Calculated properties

Zr5Au3 in P4/mmm by MACE-MPA-0 (machine-learned potential) => volume per atom 20.9 Å3/atom
tetragonal Ba2Mo2NO5 in P4/mmm by MS-PBEl => volume per atom 13.3 Å3/atom
orthorhombic Ag5Cu2Au in Amm2 by GGA-PBEsol => volume per atom 15.6 Å3/atom
AgInTeS in I212121, +2% uniaxial strain along [100] by PBEsol+D3(BJ) => volume per atom 27.1 Å3/atom
tetragonal PbF2 (lead(II) fluoride) in P4/nmm by GGA-PBEsol => volume per atom 15.4 Å3/atom; vs expt.: PbF2 (Fm-3m): volume = 18.02 Å³/atom (diffraction)
cubic Zr4Au4AlGa3 in P-43m, [001] axis strained uniaxially by +1% by HSE => volume per atom 20.5 Å3/atom
orthorhombic MgCdTe2 in Amm2 by r²SCAN => volume per atom 35.0 Å3/atom
Fe in Fm-3m, +1.5% uniaxial strain along [111] by EAM (force field) => volume per atom 12.3 Å3/atom; vs expt.: unstrained Fe (Fm-3m): volume = 11.58 Å³/atom (diffraction)